First-principles data

- Ni2Pt in #71: DFT-PBEsol electronic DOS in a window of about ±0.2 eV centered on the Fermi energy 1.476 states/eV per atom, mean Fermi velocity ⟨v_F⟩ 2.682 10⁵ m/s, spin polarisation near the Fermi level -68.58 %, maximum site-projected spin moment 0.690 Bohr magnetons, direction-averaged Drude plasma frequency 6.305 eV, product of resistivity and electron mean free path, averaged over directions 5.171 10⁻¹⁶ Ω m²
- CsCl-type AlRu: DFT-PBE electronic DOS in a window of about ±0.2 eV centered on the Fermi energy 0.805 states/eV per atom
- NbAl2 in I4/mmm, at 6 GPa: PW91 electronic DOS in a window of about ±0.2 eV centered on the Fermi energy 0.678 states/eV per atom, mean Fermi velocity ⟨v_F⟩ 4.674 10⁵ m/s
- Fe2OTe in P21/m, on the lattice of Co2OTe: DFT-PBE electronic DOS in a window of about ±0.2 eV centered on the Fermi energy 0.523 states/eV per atom, maximum site-projected spin moment 2.877 Bohr magnetons
- SbAgSn2Bi2 in P-6m2: DFT-PBEsol (remark: doubtful: the k-mesh, or the interpolation on it, may be too coarse) electronic DOS in a window of about ±0.2 eV centered on the Fermi energy 0.449 states/eV per atom
- TaTiBa2O6 in #123, (100) in-plane biaxial strain of +2.4%: DFT-PBE electronic DOS in a window of about ±0.2 eV centered on the Fermi energy 0.236 states/eV per atom
- FeCo3PdNi3 in P-4m2, -2.4% uniaxial strain along [001]: DFT (LDA) electronic DOS in a window of about ±0.2 eV centered on the Fermi energy 1.162 states/eV per atom, spin polarisation near the Fermi level -63.07 %, maximum site-projected spin moment 2.502 Bohr magnetons
- V3Se4, ultrathin sheet: DFT-PBEsol electronic DOS in a window of about ±0.2 eV centered on the Fermi energy 0.977 states/eV per atom, spin polarisation near the Fermi level 79.64 %, maximum site-projected spin moment 1.953 Bohr magnetons
- ordered ReSe1.5Te0.5, ultrathin sheet: rSCAN electronic DOS in a window of about ±0.2 eV centered on the Fermi energy 0.281 states/eV per atom
- ordered Ta0.25Nb0.75C in #44, fixed TaNb3N4 cell: DFT-PBEsol electronic DOS in a window of about ±0.2 eV centered on the Fermi energy 0.718 states/eV per atom
- B1 SiC: r²SCAN+rVV10 electronic DOS in a window of about ±0.2 eV centered on the Fermi energy 0.128 states/eV per atom
- α-Ti in P63/mmc: DFT-r2SCAN electronic DOS in a window of about ±0.2 eV centered on the Fermi energy 0.901 states/eV per atom, mean Fermi velocity ⟨v_F⟩ 3.160 10⁵ m/s, Hill-averaged shear modulus G_H 51.72 GPa, E_Hill 135.3 GPa, elastic stiffness constant C11 186.9 GPa, elastic stiffness constant C12 90.47 GPa [experimental value: shear modulus 45 GPa (298 K, annealed), Young's modulus 120 GPa (hcp), C11 162.4 GPa (α, hexagonal close-packed, single crystal, 298 K, adiabatic), C12 90 GPa (α (hcp), single crystal, 298 K)]
- Ta4GeC3 in #215, uniaxial [001] strain of +1.5%: PBE+SOC electronic DOS in a window of about ±0.2 eV centered on the Fermi energy 0.384 states/eV per atom
- RhCo2Ni in Pmm2, -2.4% uniaxial strain along [010]: DFT-PBE electronic DOS in a window of about ±0.2 eV centered on the Fermi energy 1.011 states/eV per atom, spin polarisation near the Fermi level -38.26 %, maximum site-projected spin moment 1.816 Bohr magnetons, E_strain 7.159 meV per atom, applied uniaxial stress (σ > 0 for tension) -7.835 GPa
- CoHfB in #189: DFT-PBEsol electronic DOS in a window of about ±0.2 eV centered on the Fermi energy 0.354 states/eV per atom
- In7Bi in P-6m2: DFT-PBEsol electronic DOS in a window of about ±0.2 eV centered on the Fermi energy 0.518 states/eV per atom
- RhMn in #221: DFT-PBE electronic DOS in a window of about ±0.2 eV centered on the Fermi energy 0.762 states/eV per atom, spin polarisation near the Fermi level 77.13 %, maximum site-projected spin moment 3.399 Bohr magnetons [experimental value: RhMn (tetragonal CuAu (L1_0) type, P4/mmm): ordered moment 2.3 μB (for Mn, 77 K, neutron diffraction)]
- InAuSr4N2 in #38: LAK electronic DOS in a window of about ±0.2 eV centered on the Fermi energy 0.198 states/eV per atom
- Ni3Mn in #47: WC electronic DOS in a window of about ±0.2 eV centered on the Fermi energy 1.217 states/eV per atom, mean Fermi velocity ⟨v_F⟩ 2.064 10⁵ m/s, spin polarisation near the Fermi level -30.98 %, maximum site-projected spin moment 3.299 Bohr magnetons [experimental value: Ni3Mn (Pm-3m): ordered moment 3.2 μB (for Mn, ordered alloy)]
- NbTaB2 in P4/mmm: SCAN electronic DOS in a window of about ±0.2 eV centered on the Fermi energy 0.184 states/eV per atom, mean Fermi velocity ⟨v_F⟩ 5.448 10⁵ m/s
- GaCuSi in #129, (001) in-plane biaxial strain of -1.5%: DFT-PBE electronic DOS in a window of about ±0.2 eV centered on the Fermi energy 0.269 states/eV per atom, average in-plane stress (tensile positive) -0.992 GPa
- fcc Ag: rSCAN (remark: doubtful) electronic DOS in a window of about ±0.2 eV centered on the Fermi energy 0.259 states/eV per atom
- WTi in #146: DFT-PBEsol electronic DOS in a window of about ±0.2 eV centered on the Fermi energy 0.945 states/eV per atom
- L12 Fe3Pt in Pm-3m: WC electronic DOS in a window of about ±0.2 eV centered on the Fermi energy 1.197 states/eV per atom, spin polarisation near the Fermi level -28.11 %, maximum site-projected spin moment 2.536 Bohr magnetons [experimental value: ordered moment 2.7 μB (for Fe)]